Calculated properties

Task: estimate the MACE-MPA-0+D3(BJ) (machine-learned potential) result for monoclinic Mg$_{4}$GeSnO$_{8}$ (P2/m, No. 10).
Answer: VRH shear modulus G 90.08 GPa, Young's modulus E in the Hill approximation 223.8 GPa, ν$_{VRH}$ 0.242, aggregate compressional wave velocity V$_{P}$ 7.527 km/s, transverse sound velocity v$_{t}$ of the polycrystalline aggregate 4.392 km/s and Debye temperature from elastic constants 660.6 K

Task: estimate the r2SCAN+D3(BJ) result for cubic Y2O3 (Ia-3).
Answer: VRH shear modulus G 66.32 GPa, Young's modulus E in the Hill approximation 173.6 GPa, single-crystal elastic constant C11 225.0 GPa, single-crystal elastic constant C12 115.0 GPa and single-crystal elastic constant C44 75.16 GPa
Experimentally, Y2O3 (Ia-3) has a shear modulus of 65.5 GPa (cubic, polycrystal, 298 K, resonance), a Young's modulus of 173 GPa (cubic), a C11 of 223.6 GPa (single crystal, 295 K, Brillouin spectroscopy), a C12 of 101 GPa (cubic, single crystal, 298 K) and a C44 of 74.6 GPa (single crystal, 295 K, Brillouin spectroscopy).

Q: What does SevenNet-l3i5 (machine-learned potential) give for tetragonal Cs$_{2}$RbI$_{3}$ (I4/mmm, No. 139)?
A: The VRH shear modulus G is 2.51 GPa, the Young's modulus E in the Hill approximation is 6.81 GPa, the single-crystal elastic constant C11 is 11.49 GPa, the single-crystal elastic constant C12 is 9.86 GPa, the single-crystal elastic constant C13 is 2.57 GPa and the single-crystal elastic constant C33 is 18.78 GPa.

Q: What does PET-OMat-S (machine-learned potential) give for hexagonal Ta$_{6}$AlSiC$_{4}$ (P$\bar{6}$m2, No. 187)?
A: The VRH shear modulus G is 137.7 GPa, the Young's modulus E in the Hill approximation is 344.7 GPa, the single-crystal elastic constant C11 is 385.3 GPa, the single-crystal elastic constant C12 is 135.4 GPa, the single-crystal elastic constant C13 is 166.7 GPa and the single-crystal elastic constant C33 is 380.3 GPa.

Q: What does rigid-ion Morse (force field) give for monoclinic ordered Mg$_{0.5}$Zn$_{0.5}$O (Cm, No. 8)?
A: The VRH shear modulus G is 34.29 GPa and the Young's modulus E in the Hill approximation is 94.77 GPa.

Task: estimate the rigid-ion Morse (force field) result for trigonal Zn$_{2}$NiO$_{3}$ (P$\bar{3}$m1, No. 164).
Answer: VRH shear modulus G 114.5 GPa, Young's modulus E in the Hill approximation 286.5 GPa, single-crystal elastic constant C11 347.8 GPa, single-crystal elastic constant C12 116.4 GPa, single-crystal elastic constant C13 110.9 GPa and single-crystal elastic constant C33 353.4 GPa

Task: estimate the PW91 result for cubic SrPbTi$_{2}$O$_{6}$ (Fm$\bar{3}$m, No. 225).
Answer: VRH shear modulus G 107.9 GPa, Young's modulus E in the Hill approximation 270.7 GPa, single-crystal elastic constant C11 319.1 GPa, single-crystal elastic constant C12 116.3 GPa and single-crystal elastic constant C44 112.4 GPa

Task: estimate the MACE-MPA-0 (machine-learned potential) result for trigonal Ag$_{2}$GaAlO$_{4}$ (P$\bar{3}$m1, No. 164).
Answer: VRH shear modulus G 61.74 GPa, Young's modulus E in the Hill approximation 162.6 GPa, single-crystal elastic constant C11 241.5 GPa, single-crystal elastic constant C12 86.51 GPa, single-crystal elastic constant C13 67.09 GPa and single-crystal elastic constant C33 439.3 GPa

Q: What does MACE-MPA-0 (machine-learned potential) give for rhombohedral AlFeO$_{3}$ (R3c, No. 161) (remark: not the ground state)?
A: The VRH shear modulus G is 88.97 GPa, the Young's modulus E in the Hill approximation is 230.5 GPa, the single-crystal elastic constant C11 is 338.5 GPa, the single-crystal elastic constant C12 is 155.8 GPa, the single-crystal elastic constant C13 is 103.7 GPa and the single-crystal elastic constant C33 is 300.4 GPa.

Task: estimate the DFT (PBE) result for cubic ordered Sn$_{0.5}$Si$_{0.5}$O$_{2}$ (F$\bar{4}$3m, No. 216).
Answer: VRH shear modulus G 22.55 GPa, Young's modulus E in the Hill approximation 62.73 GPa, single-crystal elastic constant C11 110.6 GPa, single-crystal elastic constant C12 88.58 GPa and single-crystal elastic constant C44 36.30 GPa

Q: What does MACE-MPA-0 (machine-learned potential) give for orthorhombic Zr$_{2}$Ni$_{2}$GeSi (Pmn2$_{1}$, No. 31)?
A: The VRH shear modulus G is 80.37 GPa, the Young's modulus E in the Hill approximation is 205.5 GPa, the ν$_{VRH}$ is 0.278, the aggregate compressional wave velocity V$_{P}$ is 6.054 km/s, the transverse sound velocity v$_{t}$ of the polycrystalline aggregate is 3.356 km/s and the Debye temperature from elastic constants is 446.1 K.

Task: estimate the SevenNet-l3i5 (machine-learned potential) result for rhombohedral ScGa$_{2}$AlO$_{6}$ (R3, No. 146) (R3 configuration, 54% heteroatomic pairs).
Answer: VRH shear modulus G 84.61 GPa, Young's modulus E in the Hill approximation 221.3 GPa, single-crystal elastic constant C11 337.3 GPa, single-crystal elastic constant C12 159.2 GPa, single-crystal elastic constant C13 111.5 GPa and single-crystal elastic constant C33 299.4 GPa

Q: What does rVV10 give for diamond cubic Si?
A: The VRH shear modulus G is 62.86 GPa, the Young's modulus E in the Hill approximation is 152.0 GPa, the single-crystal elastic constant C11 is 151.1 GPa, the single-crystal elastic constant C12 is 54.92 GPa and the single-crystal elastic constant C44 is 75.23 GPa.
In experiments on it, the shear modulus is 67 GPa (diamond, 298 K, in the (111) plane), the Young's modulus is 160 GPa (298 K), the C11 is 166 GPa (diamond, single crystal, pure), the C12 is 64 GPa (single crystal, 300 K) and the C44 is 79.6 GPa (cubic, single crystal, 298 K).

Q: What does PET-OMat-S (machine-learned potential) give for orthorhombic KLaSi$_{4}$ (Pmmm, No. 47)?
A: The VRH shear modulus G is 19.12 GPa and the Young's modulus E in the Hill approximation is 47.41 GPa.

Task: estimate the DFT (PBEsol) result for orthorhombic K$_{2}$MgO$_{2}$ (Immm, No. 71).
Answer: VRH shear modulus G 12.56 GPa, Young's modulus E in the Hill approximation 34.37 GPa, ν$_{VRH}$ 0.368, aggregate compressional wave velocity V$_{P}$ 4.916 km/s and transverse sound velocity v$_{t}$ of the polycrystalline aggregate 2.245 km/s

Q: What does SevenNet-l3i5 (machine-learned potential) give for TaSi2C3 (Imm2)?
A: The VRH shear modulus G is 70.44 GPa, the Young's modulus E in the Hill approximation is 186.4 GPa, the ν$_{VRH}$ is 0.323, the aggregate compressional wave velocity V$_{P}$ is 6.442 km/s, the transverse sound velocity v$_{t}$ of the polycrystalline aggregate is 3.292 km/s and the Debye temperature from elastic constants is 484.6 K.

Task: estimate the DFT (PBEsol) result for w-InN (remark: doubtful).
Answer: VRH shear modulus G 52.80 GPa, Young's modulus E in the Hill approximation 140.1 GPa, single-crystal elastic constant C11 212.4 GPa, single-crystal elastic constant C12 107.8 GPa, single-crystal elastic constant C13 88.13 GPa and single-crystal elastic constant C33 222.0 GPa
In the lab, InN (P63mc) shows a C12 of 104 GPa (wurtzite, 300 K). In the lab, InN (P63mc) shows a C11 of 225 GPa (film, grazing-incidence inelastic x-ray scattering), a C13 of 108 GPa (film, grazing-incidence inelastic x-ray scattering) and a C33 of 265 GPa (film, grazing-incidence inelastic x-ray scattering).

Task: estimate the DFT (PBEsol) result for tetragonal PbTiO3 (P4mm).
Answer: VRH shear modulus G 46.73 GPa, Young's modulus E in the Hill approximation 117.6 GPa, single-crystal elastic constant C11 250.1 GPa, single-crystal elastic constant C12 104.4 GPa, single-crystal elastic constant C13 75.17 GPa and single-crystal elastic constant C33 51.54 GPa
In experiments on PbTiO3 (P4mm), the Young's modulus is 81 GPa (298 K), the C11 is 235 GPa (perovskite, 300 K, Brillouin scattering), the C12 is 101 GPa (single crystal, Brillouin scattering), the C13 is 77 GPa (single crystal, Brillouin scattering) and the C33 is 105 GPa (single crystal, Brillouin scattering).

Q: What does PET-OMat-S (machine-learned potential) give for cubic Li$_{2}$CuIn (Fm$\bar{3}$m, No. 225)?
A: The VRH shear modulus G is 14.13 GPa, the Young's modulus E in the Hill approximation is 37.97 GPa, the single-crystal elastic constant C11 is 43.69 GPa, the single-crystal elastic constant C12 is 38.98 GPa, the single-crystal elastic constant C44 is 36.59 GPa and the ν$_{VRH}$ is 0.344.

Q: What does Stillinger-Weber (force field) give for trigonal Cd3SSeTe (P3m1)?
A: The VRH shear modulus G is 27.51 GPa, the Young's modulus E in the Hill approximation is 69.74 GPa, the single-crystal elastic constant C11 is 85.95 GPa, the single-crystal elastic constant C12 is 31.05 GPa, the single-crystal elastic constant C13 is 30.03 GPa and the single-crystal elastic constant C33 is 96.81 GPa.

Task: estimate the MACE-MPA-0 (machine-learned potential) result for cubic BaTaO$_{3}$ (Pm$\bar{3}$m, No. 221).
Answer: VRH shear modulus G 72.08 GPa, Young's modulus E in the Hill approximation 188.4 GPa, single-crystal elastic constant C11 297.0 GPa, single-crystal elastic constant C12 95.17 GPa, single-crystal elastic constant C44 57.40 GPa and ν$_{VRH}$ 0.307

Task: estimate the DFT (PBE) result for cubic Y$_{4}$PTe$_{3}$ (Pm$\bar{3}$m, No. 221).
Answer: VRH shear modulus G 32.26 GPa, Young's modulus E in the Hill approximation 83.47 GPa, single-crystal elastic constant C11 167.2 GPa, single-crystal elastic constant C12 17.52 GPa and single-crystal elastic constant C44 16.87 GPa

Task: estimate the MACE-MPA-0 (machine-learned potential) result for FeZnO2 (P-6m2) (remark: not the ground state).
Answer: VRH shear modulus G 36.05 GPa, Young's modulus E in the Hill approximation 98.52 GPa, single-crystal elastic constant C11 178.7 GPa, single-crystal elastic constant C12 131.6 GPa, single-crystal elastic constant C13 79.65 GPa and single-crystal elastic constant C33 176.1 GPa

Q: What does MACE-MPA-0 (machine-learned potential) give for tetragonal BaPbNb$_{2}$O$_{6}$ (P4mm, No. 99)?
A: The VRH shear modulus G is 57.94 GPa, the Young's modulus E in the Hill approximation is 154.7 GPa, the ν$_{VRH}$ is 0.335, the aggregate compressional wave velocity V$_{P}$ is 5.641 km/s, the transverse sound velocity v$_{t}$ of the polycrystalline aggregate is 2.810 km/s and the Debye temperature from elastic constants is 387.9 K.